{"formula": "rhombohedral AgNiCo2", "sg": "R3m, rhombohedral", "xc": "EAM (force field)", "volume [Å³ per atom]": 13}
{"formula": "monoclinic GeSn2N4", "sg": "Pm, monoclinic", "case": "at p = 2 GPa", "xc": "PBEsol", "volume [Å³ per atom]": 15}
{"formula": "body-centered cubic niobium", "xc": "PBEsol", "volume [Å³ per atom]": 18, "expt.": "volume = 18.07 Å³/atom (diffraction)"}
{"formula": "tetragonal tantalum phosphide", "sg": "I4_1md, tetragonal", "xc": "PBEsol", "volume [Å³ per atom]": 15}
{"formula": "Lu3Sc2N5", "sg": "R-3m", "xc": "PET-OMAD-S+D3(BJ) (machine-learned potential)", "volume [Å³ per atom]": 12}
{"formula": "orthorhombic MoNb", "sg": "Cmm2, orthorhombic", "case": "-1% (001) biaxial strain", "xc": "PET-OMAD-S (machine-learned potential)", "volume [Å³ per atom]": 16}
{"formula": "monoclinic ZnMnCd2S4", "sg": "Cm, monoclinic", "xc": "PBE", "volume [Å³ per atom]": 23}
{"formula": "rhombohedral bismuth telluride", "sg": "R-3m, rhombohedral", "case": "+0.8% (0001) biaxial strain", "xc": "PBE+D3(BJ)", "volume [Å³ per atom]": 34, "expt.": "unstrained Bi2Te3 (R-3m): volume = 33.95 Å³/atom (diffraction)"}
{"formula": "tetragonal Li2NaKSe2", "sg": "P4mm, tetragonal", "xc": "PBE", "volume [Å³ per atom]": 23}
{"formula": "rhombohedral Fe2PBr", "sg": "R-3m, rhombohedral", "case": "at p = 6 GPa", "xc": "PET-OMat-S (machine-learned potential)", "volume [Å³ per atom]": 14}
{"formula": "orthorhombic WVN2", "sg": "Pmn2_1, orthorhombic", "case": "+4.5% (001) biaxial strain", "xc": "PET-OMat-S (machine-learned potential)", "volume [Å³ per atom]": 12}
{"formula": "monoclinic HfO2", "sg": "P21/c", "case": "-0.5% biaxial strain in the (100) plane", "xc": "PBEsol", "volume [Å³ per atom]": 11, "expt.": "unstrained HfO2 (P21/c): volume = 11.53 Å³/atom (diffraction)"}
{"formula": "cubic sodium peroxide", "sg": "Pm-3m, cubic", "xc": "r2SCAN", "volume [Å³ per atom]": 11, "expt.": "NaO (P-62m): volume = 12.40 Å³/atom (diffraction)"}
{"formula": "monoclinic SnSiO4", "sg": "P2_1/c, monoclinic", "xc": "PET-MAD-S 1.6 (machine-learned potential)", "volume [Å³ per atom]": 10}
{"formula": "monoclinic GaCuI4", "sg": "P2/m, monoclinic", "case": "at p = 1.5 GPa", "xc": "r²SCAN+D3(BJ)", "volume [Å³ per atom]": 29, "expt.": "GaCuI4 (I-4) at ambient pressure: volume = 35.91 Å³/atom (diffraction)"}
{"formula": "rhombohedral SnAl2MgO6", "sg": "R32, rhombohedral", "case": "at p = 12 GPa", "xc": "rigid-ion Morse (force field)", "volume [Å³ per atom]": 9}
{"formula": "monoclinic AlInN2", "sg": "C2/m, monoclinic", "xc": "PBEsol", "volume [Å³ per atom]": 11}
{"formula": "TiSiC2", "sg": "P-4m2", "xc": "PBE", "volume [Å³ per atom]": 12}
{"formula": "trigonal CdZnSeTe", "sg": "P3m1, trigonal", "case": "+2% (11-20) biaxial strain", "xc": "PBEsol", "volume [Å³ per atom]": 29}
{"formula": "orthorhombic BiInCu6", "sg": "Pmm2, orthorhombic", "case": "+3% (001) biaxial strain", "xc": "PBE", "volume [Å³ per atom]": 16}
{"formula": "tetragonal CrNaN2", "sg": "I-42d, tetragonal", "case": "-0.8% (001) biaxial strain", "xc": "PBE", "volume [Å³ per atom]": 13}
{"formula": "trigonal BiTiI", "sg": "P3m1, trigonal", "case": "at p = 1 GPa", "xc": "rVV10", "volume [Å³ per atom]": 28}
{"formula": "rhombohedral PbGe2C", "sg": "R3m, rhombohedral", "case": "+1.6% (11-20) biaxial strain", "xc": "PET-MAD-S 1.6 (machine-learned potential)", "volume [Å³ per atom]": 21}
{"formula": "M-YTaO4", "sg": "C2/c", "xc": "PET-OMAD-S (machine-learned potential)", "volume [Å³ per atom]": 12, "expt.": "YTaO4 (P2/c): volume = 12.22 Å³/atom (diffraction)"}